r2SCAN run on TiSi2-type Al2Ru, uniaxial strain ∥ [100]: +1% finished: volume per atom = 13.8 Å3/atom
SCAN run on Mn2PtNiSb2 (manganese platinum nickel antimonide) (P-62m, no. 189) finished: volume per atom = 17.3 Å3/atom
HSE03 run on PtZrTiS6, sheet, on the lattice of HfZrTiS6 finished: calculated energy gap = 1.68 eV
r2SCAN run on SnGe3S4 (Pm) finished: directional harmonic mean hole mass ⟨1/m_h*⟩⁻¹ = 0.455 mₑ
LDA run on Pt2Y (Fd-3m) finished: mean density of states in a window of roughly ±0.2 eV centred on E_F = 0.552 states/eV per atom, G_H = 91.62 GPa, E_Hill = 238.0 GPa, elastic constant C11 = 288.2 GPa, elastic constant C12 = 151.5 GPa, elastic constant C44 = 111.5 GPa
PET-OMat-S (machine-learned potential) run on orthorhombic iron(II) disulfide finished: frequency of the lowest Γ-point optical mode (negative values denote imaginary frequencies) = 197.9 cm⁻¹
HSEsol run on CrSBr (chromium sulfur bromide) (Pmmn, no. 59) finished: largest single-site spin moment (m_max) = 3.100 μB [experiment: ordered moment = 3.09 μB (orthorhombic FeOCl-type, for Cr, 1.8 K, neutron powder diffraction)]
r2SCAN run on Sc2InGaO6 (Cm) (remark: doubtful: it includes the strain energy of another functional's geometry) finished: E_f = -2.85 eV atom⁻¹